DFT-r2SCAN predicts that orthorhombic HfSnO4 in Pnc2, no. 30 has a length of lattice vector a of 5.218 Å, a cell length b of 4.844 Å, a c-axis lattice parameter of 5.709 Å, a density ρ of 8.313 g/cm³, a nearest-neighbor distance averaged over all atoms of 2.029 Å and a shortest interatomic distance of 2.011 Å.

rev-vdW-DF2 predicts that hexagonal WTiSe2Te2 in P-6m2, no. 187 has a length of lattice vector a of 3.453 Å and a c-axis lattice parameter of 13.68 Å.

DFT-r2SCAN predicts that tetragonal PbSn4Se5 in I4/mmm, no. 139 has a length of lattice vector a of 4.278 Å, a c-axis lattice parameter of 30.26 Å, a density ρ of 6.458 g/cm³, a nearest-neighbor distance averaged over all atoms of 2.985 Å and a shortest interatomic distance of 2.966 Å.

DFT (LDA) predicts that tantalum at the hafnium position (Ta_Hf) (site 1 of 2) in orthorhombic Hf3Si3P8 in Imm2, no. 44 (1 in 6) has a length of lattice vector a of 7.094 Å, a cell length b of 7.444 Å, a c-axis lattice parameter of 9.907 Å, a mean dopant-site bond length (CN = 6) of 2.497 Å and a lattice volume change on a per-atom basis of -1.651 %.

DFT-PBE predicts that silicon at the arsenic position (Si_As) (site 3 of 3) in triclinic ordered AlAs0.5Sb0.5 in P1, no. 1 (1 in 6) has a length of lattice vector a of 4.202 Å, a cell length b of 7.305 Å, a c-axis lattice parameter of 11.24 Å, a mean dopant-site bond length (CN = 4) of 2.465 Å and a lattice volume change on a per-atom basis of -0.261 %.

DFT-PBEsol gives tetragonal NiCu2Zn in P4/mmm, no. 123 (under -1.6% of biaxial strain in the (001) plane) a length of lattice vector a of 3.484 Å and a c-axis lattice parameter of 3.720 Å. Experimentally, unstrained NiCu2Zn (P4/mmm) has a = 3.635, c = 3.635 Å (diffraction).

DFT-PBE gives MgAg in P4/mmm (under +1.5% of biaxial strain in the (001) plane) a length of lattice vector a of 3.383 Å and a c-axis lattice parameter of 3.278 Å.

DFT-r2SCAN predicts that germanium at the aluminum position (Ge_Al) (site 1 of 3) in monoclinic Al3B5N8 in Cm, no. 8 (1 in 6) has a length of lattice vector a of 18.46 Å, a cell length b of 2.754 Å, a c-axis lattice parameter of 4.797 Å, a mean dopant-site bond length (CN = 4) of 1.884 Å and a lattice volume change on a per-atom basis of 0.615 %.

DFT-PBEsol predicts that zincblende ScN in F-43m, no. 216 has a length of lattice vector a of 4.840 Å, a density ρ of 3.455 g/cm³, a nearest-neighbor distance averaged over all atoms of 2.096 Å and a mean interatomic distance between scandium and its 4 nearest neighbouring atoms of 2.096 Å. Measurements on ScN (phase not stated) find a density of 4.21 g/cm³ (theoretical density, cubic).

DFT-PBE gives trigonal Hf2P2S in P-3m1, no. 164 (remark: doubtful) a length of lattice vector a of 3.947 Å.

DFT-PBEsol predicts that Cr substituting for Fe in MnFeNi in P3m1 (25% Cr) has a length of lattice vector a of 2.435 Å, a c-axis lattice parameter of 6.003 Å, a mean dopant-site bond length (CN = 12) of 2.436 Å and a lattice volume change on a per-atom basis of 0.980 %.

PBE+D3(BJ) gives trigonal ordered In0.25Ga0.75Se in P3m1, no. 156 a length of lattice vector a of 3.833 Å and a c-axis lattice parameter of 16.07 Å.

PBE+D3(BJ) predicts that trigonal ordered WSe1.25Te0.75 in P3m1, no. 156 has a length of lattice vector a of 3.360 Å and a c-axis lattice parameter of 26.27 Å.

DFT-PBE predicts that As substituting for S (next to 3 Hg and 1 Zn) in HgZn5S3Se3 in P3m1 (1 in 9) has a length of lattice vector a of 4.010 Å, a c-axis lattice parameter of 19.90 Å, a mean dopant-site bond length (CN = 4) of 2.521 Å and a lattice volume change on a per-atom basis of 0.580 %.

DFT-PBEsol gives cubic CdO in F-43m, no. 216 a length of lattice vector a of 5.066 Å, a density ρ of 6.559 g/cm³, a nearest-neighbor distance averaged over all atoms of 2.194 Å and a shortest interatomic distance of 2.194 Å. Experimentally, CdO (Fm-3m) has a density of 8 g/cm³.

DFT-r2SCAN gives rhombohedral ZrSnGeSi3N8 in R3m, no. 160 a length of lattice vector a of 5.827 Å and a c-axis lattice parameter of 14.71 Å.

DFT-PBEsol predicts that cadmium at the indium position (Cd_In) in orthorhombic ordered In0.25Ga0.25Al0.5Sb in P222, no. 16 (16.7% Cd) has a length of lattice vector a of 3.092 Å, a cell length b of 7.813 Å, a c-axis lattice parameter of 7.889 Å, a mean dopant-site bond length (CN = 6) of 2.990 Å and a lattice volume change on a per-atom basis of -0.306 %.

PBE+D3(BJ) predicts that Sb substituting for Te in Ga4TeSe3 in P3m1 (1 in 4) has a length of lattice vector a of 3.822 Å, a mean dopant-site bond length (CN = 3) of 2.659 Å and a lattice volume change on a per-atom basis of -0.839 %.

PBE+D3(BJ) predicts that monoclinic ZrSnSe4 in C2/m, no. 12 has a length of lattice vector a of 13.59 Å, a cell length b of 3.769 Å, a c-axis lattice parameter of 6.693 Å, a density ρ of 5.775 g/cm³, a nearest-neighbor distance averaged over all atoms of 2.700 Å and an angle β between the conventional lattice vectors a and c of 118.1 degrees.

PBE+D3(BJ) gives fluorine at the sulfur position (F_S) (site 2 of 3) in trigonal ordered WS1.5Se0.5 in P-3m1, no. 164 (5.56% F) a length of lattice vector a of 3.175 Å, a c-axis lattice parameter of 24.56 Å, a mean dopant-site bond length (CN = 3) of 2.299 Å and a lattice volume change on a per-atom basis of -0.695 %.

DFT-PBEsol gives monoclinic K2SnBr6 a length of lattice vector a of 7.383 Å, a cell length b of 7.579 Å, a c-axis lattice parameter of 12.76 Å and an angle β between the conventional lattice vectors a and c of 124.9 degrees. Experiment gives it a = 7.435, b = 7.437 Å (single crystal, single-crystal X-ray diffraction, on the paper's own axes).

PBE+D3(BJ) predicts that trigonal ordered In0.75Ga0.25Te0.5Se0.5 in P3m1, no. 156 has a length of lattice vector a of 4.114 Å and a c-axis lattice parameter of 16.66 Å.

DFT-r2SCAN gives HfTiC2 in R-3m a length of lattice vector a of 3.182 Å and a c-axis lattice parameter of 15.51 Å.

DFT-PBEsol gives substitutional oxygen (O_C) in tetragonal C in I41/amd, no. 141 (under -1% of biaxial strain in the (001) plane, 1 in 32) a length of lattice vector a of 2.490 Å, a c-axis lattice parameter of 3.606 Å, a mean dopant-site bond length (CN = 4) of 1.713 Å and a lattice volume change on a per-atom basis of 1.129 %.